DFT results

Formula	Space group	Case	Functional	Remark	Result	experiment
Zr2GeP3	P-4m2	-	HSE	-	theoretical band gap 0.0 eV	-
TaSr<sub>5</sub>Sb<sub>3</sub>O<sub>15</sub>	P3m1	-	TPSSh	-	theoretical smallest direct gap 2.375 eV	-
CdPd<sub>2</sub>Ba	Pmmn	on the lattice of BaPd2Ga	r²SCAN	-	theoretical band gap 0.0 eV	-
barium nitride (Ba<sub>3</sub>N<sub>2</sub>)	C2/m	-	DFT-LDA	-	density of states within about 0.4 eV of the Fermi level 0.537 states/eV per atom	-
ZrSrSb	I4/mmm	-	SevenNet-l3i5 (machine-learned potential)	-	formation energy -0.7 eV/atom	-
Ag<sub>2</sub>NiPd<sub>9</sub>	P4/mmm	-	r²SCAN	doubtful: the k-mesh, or the interpolation on it, may be too coarse	magnetic moment 0.2 μB/atom	-
Al<sub>3</sub>Pt<sub>5</sub>	Cmmm	-	r²SCAN+SOC	-	density of states within about 0.2 eV of the Fermi level 0.306 states/eV per atom	-
CrTiZr<sub>2</sub>S<sub>8</sub>	P-3m1	on the lattice of Zr2TiTaS8	PBEsol+DMFT	-	largest lasting moment of a d shell in the paramagnet 2.705 μB; largest instantaneous moment of a d shell 3.049 μB	-
In<sub>3</sub>Cs<sub>2</sub>I<sub>2</sub>Br<sub>3</sub>	C2/m	-	GGA-PBEsol	-	formation energy -1.1 eV/atom	-
1T-niobium ditelluride	-	-	r²SCAN+D3(BJ)	-	lattice constant a 3.688 Å; lattice constant c 6.861 Å; density 7.153 g/cm³; mean distance to the nearest neighbour 2.796 Å; shortest distance from Nb to its first shell of neighbours 2.796 Å; longest distance from Nb to its first shell of neighbours 2.796 Å	NbTe2 (C2/m): density 7.62 g/cm³; NbTe2 (P-3m1): a = 3.66 Å (nanostructure)
RuTi2O6	P312	-	PBEsol+DMFT	-	theoretical band gap 0.0 eV	-
In<sub>3</sub>Ni<sub>2</sub>	P-3m1	+2.4% uniaxial strain along [0001]	CHGNet 0.3.0 (machine-learned potential)	-	volume 18 Å³/atom	unstrained In3Ni2 (P-3m1): volume 17.65 Å³/atom (diffraction)
C<sub>5</sub>H<sub>5</sub>BrNO<sub>4</sub>Re	P-1	at 1 GPa	CAM-B3LYP	-	theoretical smallest direct gap 7.226 eV	-
BiTi	Pm-3m	-	DFT-LDA	-	density of states within about 0.2 eV of the Fermi level 1.317 states/eV per atom; mean Fermi velocity 3.278 10⁵ m/s	-
SiC	P3m1	-	DFT-LDA	-	formation energy -0.3 eV/atom	SiC (cubic, beta, F-43m): formation enthalpy -65.3 kJ/mol, or -0.338 eV/atom (298.15 K)
CuLa<sub>4</sub>O<sub>7</sub>	C2/m	at 5 GPa	GGA-PBEsol	-	volume 14 Å³/atom	-